PBE0@PBE gives orthorhombic CsNaCl2 (space group Cmcm) a theoretical VBM–CBM gap of 6.91 eV.
r2SCAN meta-GGA predicts that orthorhombic Li2NiInF7 (space group Imma) has a magnetic moment of 0.00 μ_B/atom.
DFT (PBE) gives trigonal TiSiC2 (space group P3m1) a theoretical lowest direct band-gap energy E_dir of 1.251 eV.
BLYP gives tetragonal TiAlAs2 (space group P-4m2) a magnetic moment of 0.24 μ_B/atom.
DFT (PBE) gives rhombohedral HgZnSeTe (space group R3m) a lattice parameter a of 4.377 angstrom, a c-axis lattice parameter of 21.74 angstrom, a ρ_calc of 6.525 g/cm³ and a mean NN distance of 2.645 angstrom.
SevenNet-0+D3(BJ) (machine-learned potential) gives trigonal Ga4Se3S (space group P3m1) (-1% biaxial strain in the (0001) plane) a cell volume per atom of 23.5 Å3/atom.
CHGNet 0.3.0+D3(BJ) (machine-learned potential) gives K6Si2O7 (space group P21/c) (+4.5% biaxial strain in the (100) plane) a cell volume per atom of 17.9 Å3/atom. Measurements on unstrained K6Si2O7 (P21/c) find a volume of 17.05 Å³/atom (diffraction).
DFT (PBE) predicts that cubic Ru4N (space group Pm-3m) (on the lattice of Fe4N) has a DOS within ~0.2 eV of EF of 0.857 states/eV per atom.
DFT (PBE) gives rhombohedral Ti3V2CN4 (space group R3m) a theoretical VBM–CBM gap of 0.00 eV.
DFT (PBE) predicts that dhcp Al (space group P63/mmc) (+2% biaxial strain in the (0001) plane) (remark: without LO-TO splitting) has a highest-frequency Γ mode without LO–TO splitting of 317 cm^-1.
RPBE gives trigonal Ag2InSn (space group P3m1) (+1% biaxial strain in the (0001) plane) (remark: doubtful) a DOS within ~0.2 eV of EF of 0.326 states/eV per atom.
DFT (PBEsol) predicts that orthorhombic MnCoP (space group Pnma) has a lattice parameter a of 5.772 angstrom, a b of 3.413 angstrom, a c-axis lattice parameter of 6.596 angstrom, a ρ_calc of 7.403 g/cm³ and a mean NN distance of 2.230 angstrom. In experiments on MnCoP (Pnma), a = 5.937, b = 3.5, c = 6.716 Å (diffraction, on the paper's own axes).